{"formula": "CdRh2Se4", "sg": "Fd-3m", "xc": "a Pourbaix diagram (r²SCAN+rVV10, with tabulated energies of ions and oxides)", "largest share of its atoms other than O and H that dissolve or leave as gas at pH 1 from −0.7 to 0.7 V [%]": 57, "volume of the solids with oxygen that it turns into where it is least stable at pH 1 from −0.7 to 0.7 V, over its own": 0.0, "largest driving force to decompose in water at pH 1 from −0.7 to 0.7 V [eV per atom]": 0.58}
{"formula": "zinc-blende CdTe", "sg": "F-43m", "xc": "a Pourbaix diagram (r²SCAN+rVV10, with tabulated energies of ions and oxides)", "largest share of its atoms other than O and H that dissolve or leave as gas at pH 1 from −0.7 to 0.7 V [%]": 100, "volume of the solids with oxygen that it turns into where it is least stable at pH 1 from −0.7 to 0.7 V, over its own": 0.0, "largest driving force to decompose in water at pH 1 from −0.7 to 0.7 V [eV per atom]": 1.17}
{"formula": "TlTaO3", "sg": "I41md", "xc": "a Pourbaix diagram (r²SCAN, with tabulated energies of ions and oxides)", "largest share of its atoms other than O and H that dissolve or leave as gas at pH 1 from −0.7 to 0.7 V [%]": 50, "volume of the solids with oxygen that it turns into where it is least stable at pH 1 from −0.7 to 0.7 V, over its own": 0.0, "largest driving force to decompose in water at pH 1 from −0.7 to 0.7 V [eV per atom]": 0.22}